Simulation summary

In₂NP in Pmc2₁, +2% uniaxial strain along [100], other dimensions held
functional: SevenNet-l3i5+D3(BJ) (machine-learned potential)
remark: without LO-TO splitting
highest zone-center phonon: 467 cm⁻¹

α′-Ag₃In in Pm3̄m, +3% uniaxial strain along [001], other dimensions held
functional: MACE-MPA-0 (machine-learned potential)
remark: without LO-TO splitting
highest zone-center phonon: 122 cm⁻¹

zinc-blende AlN
functional: DFT-PBE
remark: without LO-TO splitting
highest zone-center phonon: 637 cm⁻¹
measured: AlN (F-43m): highest zone-centre phonon 646 cm⁻¹ (film, infrared spectroscopic ellipsometry)

Hg₇S₆Se in Imm2
functional: PET-OMat-S (machine-learned potential)
remark: without LO-TO splitting
highest zone-center phonon: 256 cm⁻¹